DFT-r2SCAN predicts that Cs2AgAs in Cmcm has a modulus of elasticity in shear of 7 GPa and a Young modulus of 18 GPa.

DFT-r2SCAN predicts that AuScGe in P6_3mc has a volume of 19 Å³ per atom. In the lab, it shows a volume of 18.34 Å³/atom (diffraction).

DFT-r2SCAN predicts that PaAgSe3 in Cmcm (temperature: 300, doping: 20) has a two-signed Seebeck coefficient at 300 K of -72 μV K⁻¹.

DFT-HSE06 predicts that AlMg2CSb in P4/mmm has a calculated electronic band gap of 0.0 eV.

DFT-r2SCAN gives Cu2Pt3K in P6/mmm a ρ of 12.02 g/cm³, a cohesive energy of 4.45 eV per atom and a density of states at the Fermi level of 0.85 per eV per atom.

DFT-HSE06 gives SnHgTl2Se4 in I-42m a calculated lowest direct bandgap of 1.13 eV. Experimentally, SnHgTl2Se4 (I-42m) has a band gap of 1.26 eV.

DFT-HSE06 predicts that YKTe2 in R-3m has a volume of 36 Å³ per atom.

r²SCAN+rVV10 gives Mg5Si2Te in P4/nmm a ρ of 2.66 g/cm³, a ΔE vs. competing phases of 32 meV atom⁻¹ and a cohesive energy of 3.03 eV per atom.

r²SCAN+rVV10 predicts that SbIBr2Cl8 in P-1 has a heat of formation of -0.5 eV per atom.

DFT-r2SCAN gives Tl2O3 in Pnma a heat of formation of -0.7 eV per atom. In experiments on Tl2O3 (Ia-3), the formation enthalpy is -97.5 kcal/mol (298 K).

DFT-r2SCAN gives InIr2La2 in Cmmm a heat of formation of -0.7 eV per atom.

r²SCAN+rVV10 predicts that GaBr in Fm-3m has a calculated lowest direct bandgap of 1.44 eV.

DFT-PBE gives cubic perovskite CaCsCl3 a volume of 33 Å³ per atom.

DFT-r2SCAN gives Mn6Ba5C2P6 in I4/mmm a maximum local moment m_max of 3.75 μ_B, a magnetisation μ0M of 0.00 T, an absolute DOS spin polarization at EF of 0.0 % and a ferromagnetic stabilization energy relative to the lowest competing magnetic order of -417 meV per magnetic atom.

r²SCAN+rVV10 predicts that Al2AgLiS4 in P2_1 has a heat of formation of -1.2 eV per atom.

DFT-r2SCAN gives rock-salt SiC in Fm-3m (no spin) a heat of formation of 0.5 eV per atom. Experiment gives SiC (phase not stated) a formation enthalpy of -15 kcal/mol, or -0.325 eV/atom (298 K).

r²SCAN+rVV10 gives ThMg4As4 in P-3m1 a ρ of 4.59 g/cm³, a ΔE vs. competing phases of 148 meV atom⁻¹, a cohesive energy of 3.71 eV per atom and a density of states at the Fermi level of 0.38 per eV per atom.

the learned potential PET-OMATPES, at its own relaxed structure and not DFT's gives VCrRbCl7 in P4_2/mmc a MLIP-relaxed volume of 24.19 Å³ per atom, a MLIP formation energy (MLIP-relaxed structures) of -1.690 eV per atom and a MLIP energy above competing phases (MLIP-relaxed structures) of 72 meV atom⁻¹.

r²SCAN+U fit to orders gives rutile-type NiF2 a magnon bandwidth from energy mapping of 19 meV, a θCW (fit to energies of magnetic configurations) of -82 K, a magnon speed from a fit to the energies of magnetic configurations of 6.5 km s⁻¹ and a mean-field T_N from exchange constants fitted to magnetic orderings of 71 K. In experiments on NiF2 (P42/mnm), the Curie-Weiss temperature is -116 K (tetragonal).

DFT-PBEsol predicts that Mn3K2S4 in C222 has a calculated lowest direct bandgap of 1.05 eV.

DFT-HSE06 predicts that PbSb2O6-type CaSb2O6 has a calculated lowest direct bandgap of 5.12 eV.

DFT-r2SCAN gives Re2Cr2Sr3O12 in P-4m2 a magnetic moment of 0.2 μ_B/atom.

DFT (LDA) predicts that CdPbTl2Se4 in C2 (compare: mixture) has a LDA-calculated energy gap of 0.32 eV.

r²SCAN+rVV10 predicts that OsRb2O2Br4 in I4/mmm has a ρ of 4.67 g/cm³, a ΔE vs. competing phases of 31 meV atom⁻¹ and a cohesive energy of 3.69 eV per atom.

DFT-r2SCAN gives MgCuAs in P4mm a magnetic moment of 0.0 μ_B/atom.

DFT-r2SCAN gives GaZnGd in P6_3mc a maximum local moment m_max of 7.14 μ_B, a magnetisation μ0M of 0.00 T, an absolute DOS spin polarization at EF of 0.0 % and a ferromagnetic stabilization energy relative to the lowest competing magnetic order of -17 meV per magnetic atom.

DFT-r2SCAN gives GdO2H in Pca2_1 a calculated electronic band gap of 4.7 eV.

DFT-r2SCAN predicts that LaSbS in P4/nmm has a volume of 27 Å³ per atom.

DFT-r2SCAN gives NiPt2Ge in Fmmm a ρ of 15.61 g/cm³, a ΔE vs. competing phases of 16 meV atom⁻¹, a cohesive energy of 5.29 eV per atom and a density of states at the Fermi level of 0.25 per eV per atom.

r²SCAN+D4 predicts that ThMoO7Te in P3m1 has a volume of 18 Å³ per atom.

DFT-PBE predicts that TiVOsSi in F-43m has a maximum local moment m_max of 1.82 μ_B, a magnetisation μ0M of 0.00 T and a ferromagnetic stabilization energy relative to the lowest competing magnetic order of -37.4 meV per magnetic atom.

DFT-PBEsol predicts that ScCu2YTe4 in Cmm2 has a calculated lowest direct bandgap of 0.35 eV.